{"compound": "(110) cubic LaOH surface", "space_group": "F-43m, cubic", "system": "11.9 Å film", "method": "DFT-LDA", "ionization potential (IP) [eV]": 4.6}
{"compound": "tetragonal HgCd3Mg2Te6", "space_group": "P-4m2, tetragonal", "method": "M05-2X", "calculated largest energy gap near the Fermi level [eV]": 3.792, "calculated gap between the highest occupied and lowest unoccupied levels [eV]": 3.792}
{"compound": "VRuGa", "space_group": "I4mm", "method": "PET-OMat-S (machine-learned potential)", "lowest q = 0 optical phonon frequency ν_opt (minus sign if imaginary) [1/cm]": 180.7}
{"compound": "α-magnesium orthosilicate", "method": "r2SCAN meta-GGA", "a [Å]": 10.16, "unit-cell parameter b [Å]": 5.962, "c [Å]": 4.748, "D_calc [g/cm^3]": 3.249, "average distance from each atom to its closest neighbor [Å]": 1.754, "mean separation ⟨d⟩ between silicon and its 4 closest neighbors [Å]": 1.639, "measured": "a = 4.756, b = 10.198, c = 5.983 Å (olivine, single crystal, 300 K, single-crystal X-ray diffraction, on the paper's own axes), density = 3.22 g/cm³ (olivine)"}
{"compound": "alpha-AgGaO2", "space_group": "R-3m", "system": "Sc substituting for Ga, 1 in 7", "method": "HSE06 hybrid DFT", "energy of substitution [eV]": -4.1}
{"compound": "tetragonal CrTiN", "space_group": "P4/nmm, tetragonal", "method": "PBEsol+DMFT", "largest long-lived d-shell local moment in the paramagnetic state [μB]": 0.207, "largest equal-time local magnetic moment of any d shell [μB]": 1.940, "quasiparticle mass enhancement": 1.279}
{"compound": "cubic NbAlPb2O6", "space_group": "Fm-3m, cubic", "system": "Bi at the Pb position (Bi_Pb), 1 in 8", "method": "r2SCAN meta-GGA", "energy of substitution [eV]": 2.0}
{"compound": "tetragonal Co2YSiP", "space_group": "I4mm, tetragonal", "system": "S at the P position (S_P), 1 in 5", "method": "SevenNet-0 (machine-learned potential)", "energy of substitution [eV]": 0.5}
{"compound": "(100) orthorhombic PbKF2Br surface", "space_group": "Cmcm, orthorhombic", "system": "11.9 Å film", "method": "HSE06 hybrid DFT", "EA [eV]": 2.0}
{"compound": "TaWMo3", "space_group": "I4mm", "method": "r2SCAN meta-GGA", "density of electronic states g(E) within roughly 0.4 eV on either side of the Fermi level [states/eV per atom]": 0.403}
{"compound": "TaNb2Mo3", "space_group": "Pmma", "system": "(001) surface, 9.6 Å film", "method": "r2SCAN+SOC", "work function φ [eV]": 3.8}
{"compound": "orthorhombic Pt3W2ReHf6", "space_group": "Cmmm, orthorhombic", "method": "DFT-LDA", "remark": "doubtful: it includes the strain energy of another functional's geometry", "enthalpy of formation [eV atom⁻¹]": -0.6}
{"compound": "hexagonal MoSi2C3", "space_group": "P63mc, hexagonal", "system": "neutral C monovacancy (V_C) (next to 4 Si), 48-atom cell, from the pure elements", "method": "HSE06 hybrid DFT", "remark": "doubtful: it includes the strain energy of another functional's geometry", "formation energy E_f [eV]": 2.2}
{"compound": "(110) tetragonal AuY2Mg surface", "space_group": "P4/mmm, tetragonal", "system": "5.2 Å film", "method": "DFT (PBEsol)", "work function φ [eV]": 3.7}
{"compound": "tetragonal Pd2PtMg", "space_group": "P4/mmm, tetragonal", "system": "Ni at the Pd position (Ni_Pd), 1 in 16", "method": "r2SCAN meta-GGA", "density of electronic states g(E) within roughly 0.4 eV on either side of the Fermi level [states/eV per atom]": 0.748, "spin polarization near the Fermi level [%]": -8.90, "net magnetic moment of the simulation cell (spin only) [μB]": 2.949, "highest spin moment of any atom [μB]": 1.014}
{"compound": "monoclinic ScLuLa4O9", "space_group": "Cm, monoclinic", "system": "N at the O position (N_O) (site 1 of 9), 1 in 18", "method": "MACE-MPA-0 (machine-learned potential)", "energy of substitution [eV]": 4.8}
{"compound": "tetragonal Ag3LiK4Se4", "space_group": "I-42m, tetragonal", "method": "DFT (PBEsol)", "enthalpy of formation [eV atom⁻¹]": -0.8}
{"compound": "tetragonal Zn4Cu3Ru", "space_group": "P4/mmm, tetragonal", "system": "Ag at the Zn position (Ag_Zn), 1 in 16", "method": "HSE06 hybrid DFT", "energy of substitution [eV]": 0.7}
{"compound": "tetragonal Zr4CN", "space_group": "I41md, tetragonal", "method": "PET-OMat-S (machine-learned potential)", "compression modulus [GPa]": 161}
{"compound": "monoclinic LiH3NI", "space_group": "P21, monoclinic", "system": "neutral H monovacancy (V_H) (site 2 of 3), 48-atom cell, from the pure elements", "method": "r2SCAN+rVV10", "formation energy E_f [eV]": 2.5}
{"compound": "B-tantalum pentoxide", "space_group": "C2/c, monoclinic", "system": "Au at the Ta position (Au_Ta), 1 in 12", "method": "HSE06 hybrid DFT", "calculated largest energy gap near the Fermi level [eV]": 2.646, "calculated gap between the highest occupied and lowest unoccupied levels [eV]": 2.646, "measured": "undoped Ta2O5 (phase not stated): band gap = 3.9 eV"}
{"compound": "(11-20) rhombohedral NbRbCl6 surface", "space_group": "R-3, rhombohedral", "system": "14.1 Å film", "method": "DFT-LDA", "remark": "doubtful: it includes the strain energy of another functional's geometry", "surface energy σ [J m⁻²]": 0.1}
{"compound": "Sc2Rh6B", "space_group": "Fm-3m", "method": "DFT (PBEsol)", "lowest q = 0 optical phonon frequency ν_opt (minus sign if imaginary) [1/cm]": 122.0}
{"compound": "monoclinic Zn3AuIr2", "space_group": "C2/m, monoclinic", "method": "DFT-LDA", "density of electronic states g(E) within roughly 0.4 eV on either side of the Fermi level [states/eV per atom]": 0.237}